Computed values

According to r2SCAN, a 2D slab of trigonal HfSSe [#156] (2L) (remark: doubtful) has an ionisation energy of 6.0 eV. According to PET-MAD-S 1.6 (machine-learned potential), the (010) face of monoclinic ordered GaAs0.8Sb0.2 [#8] (d_slab = 4.1 Å) has a surface formation energy of 0.5 J/m². At the r2SCAN level, trigonal ordered LiSe0.75S0.25 [#156] shows a ΔH_f of -1.0 eV atom⁻¹. At the PET-OMat-S (machine-learned potential) level, monoclinic Co2InSb [#4] shows a ΔH_f of 0.1 eV atom⁻¹. According to LDA, a sheet of Sn3GeS4Se4 (remark: doubtful) has an ionisation energy of 6.4 eV. At the LDA level, rhombohedral AsBiGa2 [#160] shows a ΔH_f of -0.1 eV atom⁻¹. According to r2SCAN, Vac_Se (q = 0) (site 6 of 6) in trigonal S2Se6WZr3 [#156] (36-atom cell, μ_i = μ_i(pure element)) (remark: doubtful: it includes the strain energy of another functional's geometry) has a formation energy E_f of 2.6 eV. At the PBEsol level, the (100) face of orthorhombic N2VW [#44] (d_slab = 7.0 Å) shows a DOS within ~0.2 eV of E_F of 0.534 states/eV per atom. At the PBEsol level, the (11-20) face of CuPt-ordered GaAs0.5Sb0.5 [#160] (d_slab = 6.3 Å) shows an E_vac − E_F of 4.8 eV. At the HSE06@PBE level, a 2D slab of orthorhombic MgO4Sn3 [#38] (1 ML) (remark: doubtful) shows a CBM depth below vacuum of 2.5 eV. At the LDA level, monoclinic Hf3S4Se2 [#8] (remark: doubtful) shows an electron effective mass m* of 0.49 m_0. At the r2SCAN level, rhombohedral As3Mg2Sn2 [#160] shows a DOS within ~0.4 eV of E_F of 0.321 states/eV per atom. According to r2SCAN, the (111) face of cubic Sn3Y (d_slab = 8.1 Å) has an E_vac − E_F of 4.1 eV. According to PBEsol, the (100) surface of IrO2 [P42/mnm] (11.4 Å film) has an E_vac − E_F of 6.2 eV. According to PBE, the (0001) face of hexagonal BiRb3 [#194] (d_slab = 11.6 Å) has a surface formation energy of 0.1 J/m². According to PBE, the (11-20) face of trigonal Al2InP3 [#156] (d_slab = 7.9 Å) has an ionisation energy of 5.6 eV. At the PBE level, the (110) surface of Li3PS2Se2 [Fmm2] (8.7 Å film) shows a mean nearest-neighbor separation of 2.251 Å, a film thickness (nucleus to nucleus) of 9.124 Å and a minimum distance between any two atoms of 1.996 Å. At the LDA level, the (11-20) face of rhombohedral ordered In0.6Al0.4P0.6As0.4 [#160] (d_slab = 8.3 Å) (remark: doubtful: it includes the strain energy of another functional's geometry) shows a surface formation energy of 0.8 J/m². At the PBE level, the (11-20) face of trigonal Al2Si2Sr [#164] (d_slab = 6.3 Å) shows a DOS within ~0.2 eV of E_F of 0.242 states/eV per atom. At the optB88-vdW level, the (010) face of orthorhombic CrHfN3Ti [#44] (d_slab = 8.6 Å) shows an E_vac − E_F of 3.1 eV. According to SCAN, As_Se (next to 3 Sb) in rhombohedral GeSb2Se4 [#160] (1-in-16 replacement) (remark: doubtful: it includes the strain energy of another functional's geometry) has an energy of substitution of 0.5 eV. At the r2SCAN level, Vac_Ta (q = 0) in body-centered cubic tantalum (32-atom simulation cell) shows a mean radial shift ⟨Δr⟩ of the defect's first neighbours (negative if inward) of -0.166 Å and a max. displacement of host atoms of 0.166 Å. According to PBE, orthorhombic TiSi (titanium monosilicide) [#65] has a DOS within ~0.4 eV of E_F of 0.624 states/eV per atom. According to PBEsol, hexagonal As2S3Y4 [#187] has a unit-cell parameter a of 8.165 Å and a c-axis lattice parameter of 3.841 Å. At the LDA level, antifluorite potassium selenide shows a volume per atom of 34 Å3/atom. In experiments on it, the volume is 37.69 Å³/atom (diffraction). According to LDA, monoclinic C7Ge2Si3 [#8] (remark: doubtful: it includes the strain energy of another functional's geometry) has a mixing enthalpy with respect to Cm Si5C7 and Cm Ge5C7 of 15.98 meV/atom. At the PET-OMat-S (machine-learned potential) level, the (001) surface of RhGe [Pnma] (6.5 Å film) shows a surface formation energy of 1.4 J/m². At the rev-vdW-DF2 level, the (11-20) surface of δ-WN [P-6m2] (5.7 Å film) shows a DOS within ~0.2 eV of E_F of 0.338 states/eV per atom. According to PBE, orthorhombic Cu3Sn [#59] has a unit-cell parameter a of 4.341 Å, a b lattice parameter of 5.550 Å, a c-axis lattice parameter of 4.870 Å, a density ρ of 8.757 g/cm3, a mean nearest-neighbor separation of 2.649 Å and a minimum distance between any two atoms of 2.617 Å. In the lab, Cu3Sn (Pmmn) shows a = 4.32, b = 5.49, c = 4.74 Å (diffraction, on the paper's own axes) and a density of 8.9 g/cm³ (orthorhombic Cu3Ti type). At the PBEsol level, tetragonal AlAsIn2P2 [#119] shows a maximum zone-centre vibrational frequency of the computational cell of 394.6 cm⁻¹. At the PBEsol level, Bi_Sn in cubic K2O3Sn2 [#199] (1-in-8 replacement) shows a unit-cell parameter a of 8.312 Å, a mean dopant-site bond length (CN = 3) of 2.166 Å and a relative change in volume per atom of -0.158 %. According to PBE+D3, a 2D slab of Janus SSeSn [#156] (2L) has a calculated E_g of 0.9 eV. Measurements on SSeSn (alloy, P-3m1) find a band gap of 1.59 eV (nanostructure, diffuse reflectance).